First-principles data

r²SCAN predicts that CaLaCrO<sub>4</sub>F<sub>3</sub> (space group Cc, #9) has a calculated E<sub>g</sub> of 3.1 eV. HSE06 gives In2Te3S2 (space group C2/m) a calculated E<sub>g</sub> of 1.2 eV. HSE06 predicts that HfS2 (space group P63/mmc) has a calculated E<sub>g</sub> of 1.0 eV. In experiments on HfS2 (1T octahedral layered, P-3m1), the band gap is 1.96 eV. r2SCANh predicts that Li5Nb5WO18 (space group P3) has a calculated E<sub>g</sub> of 4.2 eV. HSE06 predicts that LiNiO<sub>2</sub> (space group C2/m, #12) has a calculated E<sub>g</sub> of 2.4 eV. Measurements on LiNiO2 (R-3m) find a band gap of 0.4 eV (powder). HSE06 gives SrSb<sub>2</sub>Te<sub>4</sub> (space group R-3m, #166) a calculated E<sub>g</sub> of 0.8 eV. HSE06 gives molybdenite (MoS<sub>2</sub>) (space group P6<sub>3</sub>/mmc, #194) a calculated E<sub>g</sub> of 1.5 eV. DD-r2SCANH with spin-orbit coupling gives Cs2ZnSF2 (space group Pnma) a calculated E<sub>g</sub> of 5.8 eV. r2SCAN+rVV10 gives Tl<sub>2</sub>SnTe<sub>3</sub> (space group Immm, #71) a calculated E<sub>g</sub> of 0.0 eV. HSE06 predicts that Cu<sub>2</sub>HgGeTeS<sub>3</sub> (space group Cm, #8) has a calculated E<sub>g</sub> of 0.8 eV. vdW-DF-cx gives ThTeSe<sub>2</sub> (space group Cmcm, #63) a calculated E<sub>g</sub> of 0.0 eV. G0W0 with spin-orbit coupling gives MgNb<sub>2</sub>O<sub>4</sub> (space group R3m, #160) a calculated E<sub>g</sub> of 1.2 eV. QSGW gives brookite TiO<sub>2</sub> a calculated E<sub>g</sub> of 4.8 eV. Experiment gives it a band gap of 3.0 eV (brookite). r2SCAN+U gives CaThV2O8 (space group C2/c) a calculated E<sub>g</sub> of 3.5 eV. HSE06 predicts that Sc<sub>2</sub>RuGe (space group F-43m, #216) has a calculated E<sub>g</sub> of 0.5 eV. GW (G0W0 from r2SCAN) gives SiP (space group C2/m) a calculated E<sub>g</sub> of 1.0 eV. In the lab, SiP (Cmc21) shows a band gap of 1.71 eV. PBE0 predicts that K<sub>2</sub>BaHgSb<sub>2</sub> (space group Pmc2<sub>1</sub>, #26) has a calculated E<sub>g</sub> of 0.7 eV. PBEsol gives Nb<sub>3</sub>SiC<sub>3</sub> (space group P6<sub>3</sub>/mmc, #194) a calculated E<sub>g</sub> of 0.0 eV. HSE06 gives GeSb<sub>2</sub>Se<sub>4</sub> (space group R3m, #160) a calculated E<sub>g</sub> of 0.3 eV. r2SCANh gives CuTa<sub>3</sub>O<sub>8</sub> (space group P2<sub>1</sub>/c, #14) a calculated E<sub>g</sub> of 1.9 eV. HSE06+D3 gives Cd<sub>2</sub>AsI (space group Pmc2<sub>1</sub>, #26) a calculated E<sub>g</sub> of 1.8 eV. HSE06 predicts that NaAlTe<sub>2</sub> (space group C2/c, #15) has a calculated E<sub>g</sub> of 2.5 eV. r2SCAN+U gives Ag<sub>2</sub>Cu<sub>9</sub>AuO<sub>6</sub> (space group P-3m1, #164) a calculated E<sub>g</sub> of 0.3 eV. r²SCAN gives InBi (space group P4/mmm, #123) a calculated E<sub>g</sub> of 0.0 eV. r2SCANh predicts that TiB<sub>2</sub>O<sub>5</sub> (space group Amm2, #38) has a calculated E<sub>g</sub> of 4.1 eV. G0W0 with spin-orbit coupling gives SiTe<sub>2</sub> (space group P2<sub>1</sub>/c, #14) a calculated E<sub>g</sub> of 1.8 eV. r²SCAN gives Th<sub>2</sub>NbN<sub>3</sub> (space group Immm, #71) a calculated E<sub>g</sub> of 0.0 eV. HSE06 gives LiInSe<sub>2</sub> (space group Fd-3m, #227) a calculated E<sub>g</sub> of 1.6 eV. In experiments on LiInSe2 (Pna21), the band gap is 2.85 eV. r2SCAN+U predicts that DyMoO<sub>3</sub> (space group Pnma, #62) (remark: 4f levels left out) has a calculated E<sub>g</sub> of 3.2 eV. HSE06 predicts that Pb<sub>4</sub>Zr<sub>3</sub>TiO<sub>12</sub> (space group P2<sub>1</sub>, #4) has a calculated E<sub>g</sub> of 3.7 eV. HSE06 predicts that ZnGa<sub>2</sub>SnAs<sub>4</sub> (space group I-42m, #121) has a calculated E<sub>g</sub> of 0.9 eV. HSE06 predicts that Ra2TiSi2O8 (space group P4bm) has a calculated E<sub>g</sub> of 5.7 eV.